{"compound": "dysprosium gallium garnet (Dy3Ga5O12)", "method": "revPBE+D3", "electronic contribution to the dielectric constant": 4.15}
{"compound": "rhenium monosilicide", "space_group": "P2_13", "method": "RPBE", "unit-cell parameter a [Å]": 4.817, "lab value": "a = 4.775 Å (powder)"}
{"compound": "CsCl-type cesium bromide", "method": "r2SCAN+D4", "ν_TO(Γ) [cm^-1]": 71.9, "lab value": "zone-centre TO phonon = 73 cm⁻¹ (CsCl type, infrared reflectivity oscillator fit)"}
{"compound": "BiO12P3Pb3", "space_group": "Cc", "system": "using the r²SCAN-relaxed structure", "method": "G₀W₀@PBE", "calculated energy band gap [eV]": 5.8}
{"compound": "NaI", "space_group": "Fm-3m", "method": "PBE0", "highest phonon frequency as q → 0 including the nonanalytic term [cm^-1]": 169, "zone-centre longitudinal optic mode frequency [cm^-1]": 169, "lab value": "zone-centre LO phonon = 21.8 meV (300 K)"}
{"compound": "Cs2KMnF6", "space_group": "Fm-3m", "method": "AM05", "atomic volume [Å3/atom]": 19}
{"compound": "Ga2S5Sn2", "space_group": "Pna2_1", "method": "r2SCAN", "unit-cell parameter a [Å]": 12.558, "unit-cell edge length b [Å]": 6.325, "cell parameter along the c axis [Å]": 10.980, "lab value": "a = 12.41, b = 6.22, c = 10.88 Å (diffraction, on the paper's own axes)"}
{"compound": "L12 YPd3", "space_group": "Pm-3m", "method": "vdW-DF2", "unit-cell parameter a [Å]": 4.255, "lab value": "a = 4.076 Å (ordered Cu3Au type)"}
{"compound": "ZnSO4·7H2O", "space_group": "P2_12_12_1", "method": "r2SCAN0", "atomic volume [Å3/atom]": 9}
{"compound": "chalcostibite copper antimony disulfide", "space_group": "Pnma", "method": "BLYP", "atomic volume [Å3/atom]": 24, "lab value": "volume = 20.70 Å³/atom (diffraction)"}
{"compound": "beta-gallium(III) selenide", "space_group": "Cc", "method": "revPBE+D3", "atomic volume [Å3/atom]": 24, "lab value": "volume = 24.56 Å³/atom (diffraction)"}
{"compound": "scheelite-type PWO", "space_group": "I4_1/a", "method": "rev-vdW-DF2", "atomic volume [Å3/atom]": 15, "lab value": "volume = 14.81 Å³/atom (290 K, diffraction)"}